Computed values

crystal & space group & system & functional & result & experimental value \\
\hline
Co$_2$CuAl$_4$ & No. 12 & - & HSE12s & calculated band gap 0.00 eV & - \\
Rh2GaAs & Pmc21 & - & DFT-PBEsol & volume per atom 15.0 Å³/atom & - \\
Pb$_2$AlNbO$_6$ & No. 225 & - & SevenNet-l3i5 (machine-learned potential) & formation energy per atom -2.09 eV per atom & - \\
Nb$_8$Pb & No. 139 & - & WC & calculated band gap 0.00 eV & - \\
V$_2$MoC$_2$ & No. 36 & at the lattice parameters of V$_2$CrC$_2$ & MS-B86bl & average DOS within approximately ±0.2 eV of the Fermi level 0.522 states/eV per atom & - \\
Cu4Sb4Se3STe4 & Pm & - & r2SCAN+D3(BJ) & CBM effective mass 0.12 m_e & - \\
FeMg6Ge2 & P-62m & -3% biaxial strain in the (11-20) plane & DFT-HSE06 & average DOS within approximately ±0.2 eV of the Fermi level 0.256 states/eV per atom; spin polarization near the Fermi level -21.96 %; maximum spin magnetic moment on a single atom 3.093 μB & - \\
Mo3Ru3AgAl & Pmm2 & - & DFT-HSE06 & volume per atom 14.7 Å³/atom & - \\
SrTiIrAl & No. 216 & - & DFT-PBEsol & min. optical phonon freq. at Γ (imag. as negative) 121.0 1/cm; n$_e$ − n$_o$ 0.000 & - \\
rock salt VN & No. 225 & at 8 GPa & MACE-MPA-0 (machine-learned potential) & volume per atom 8.2 Å³/atom & VN (Fm-3m) at ambient pressure: volume 8.82 Å³/atom (293 K, diffraction) \\
InGa$_2$AlAs$_4$ & No. 82 & - & N12-SX & calculated band gap 1.57 eV & - \\
MgGeAs$_2$ & No. 115 & - & PET-OMat-S (machine-learned potential) & formation energy per atom -0.21 eV per atom & - \\